Within WC, BeO (space group Fm-3m) is found to have a volume of 6.0 Å³/atom. Experimentally, BeO (P63mc) has a volume of 6.90 Å³/atom (diffraction).
Within GGA-PBEsol, Cd2ZnSTe2 (space group I-4m2) is found to have a volume of 28.7 Å³/atom.
MgAl8 (space group I4/mmm) was studied in HSE12s, where its volume equals 16.9 Å³/atom.
La3GdY4Bi4 (space group C2/m) was studied in SevenNet-0 (machine-learned potential), where its volume equals 31.0 Å³/atom.
Ag2PbS3 (space group Cmc2_1) was studied in GGA-PBEsol, where its volume equals 24.6 Å³/atom.
Within r²SCAN, Au2NiSn (space group P4/mmm) is found to have a volume of 16.7 Å³/atom.
BeCdSn2SbAs3 (space group Cm) was studied in PET-OMat-S (machine-learned potential), where its volume equals 27.3 Å³/atom.
ScAlPAs (space group Cc) was studied in WC, where its volume equals 23.9 Å³/atom.
MgLa2 (space group P4/mmm) was studied in PET-OMat-S (machine-learned potential), where its volume equals 33.5 Å³/atom.
Cu2TeCl6 (space group R-3) was studied in BEEF-vdW, where its volume equals 27.5 Å³/atom.
Zr2V2C3Si (space group Imm2) was studied in PET-MAD-S 1.6 (machine-learned potential), where its volume equals 12.5 Å³/atom.
Within GGA-PBEsol, ordered Sn0.5Si0.5O2 (space group Cmmm) (uniaxially strained by +1% along [001]) is found to have a volume of 10.0 Å³/atom.
Within SevenNet-0 (machine-learned potential), TaO2F (space group Imma) is found to have a volume of 15.6 Å³/atom.
Within GGA-PBEsol, Mg3MoN4 (space group Pmn2_1) is found to have a volume of 12.8 Å³/atom.
Within SevenNet-l3i5 (machine-learned potential), MgZnPbSnS4 (space group P2/m) is found to have a volume of 21.5 Å³/atom.
Li3Y6Al2In (space group Immm) was studied in HSE12s, where its volume equals 25.0 Å³/atom.
Within HSE, AlB3NAs3 (space group Pm) is found to have a volume of 13.8 Å³/atom.
Within r²SCAN, Ba3FeBi2O9 (space group P-3m1) is found to have a volume of 14.9 Å³/atom.
Within GGA-PBEsol, CoCu7 (space group Fm-3m) (remark: not the ground state) is found to have a volume of 11.2 Å³/atom.
LaPtNi (space group Imma) was studied in r²SCAN+SOC, where its volume equals 18.2 Å³/atom.
AuAg4In (space group Pm) was studied in r²SCAN, where its volume equals 18.1 Å³/atom.
Within MACE-MPA-0 (machine-learned potential), Hf6N2O (space group P-31m) (pressure: 2.5 GPa) is found to have a volume of 15.2 Å³/atom.
Cd2HfO4 (space group C2/m) (+1.5% (001) biaxial strain) was studied in LDA, where its volume equals 13.2 Å³/atom.
Within GGA-PBEsol, hexagonal La2O3 is found to have a volume of 16.0 Å³/atom. When La2O3 (Ia-3) is measured, the volume is 18.62 Å³/atom (diffraction).
Cd4SSe2Te (space group P-4m2) was studied in GGA-PBEsol, where its volume equals 28.6 Å³/atom.
SiGe (space group Pmma) was studied in r²SCAN, where its volume equals 21.3 Å³/atom.
Within HSE06+D3(BJ), tetradymite-type Hf2PTe2 (space group R-3m) is found to have a volume of 23.0 Å³/atom.
W2IrPt (space group P4/mmm) was studied in GGA-PBEsol, where its volume equals 14.9 Å³/atom.
Ga6AsP2Sb3 (space group C2/m) was studied in PET-OMAD-S (machine-learned potential), where its volume equals 20.1 Å³/atom.
Within LDA, Bi2InSbTe6 (space group Cm) is found to have a volume of 31.9 Å³/atom.
Ti2C (space group Pbcn) was studied in GGA-PBEsol, where its volume equals 12.7 Å³/atom.
Cs2CaCl4 (space group I4/mmm) was studied in PET-MAD-S 1.6 (machine-learned potential), where its volume equals 35.7 Å³/atom.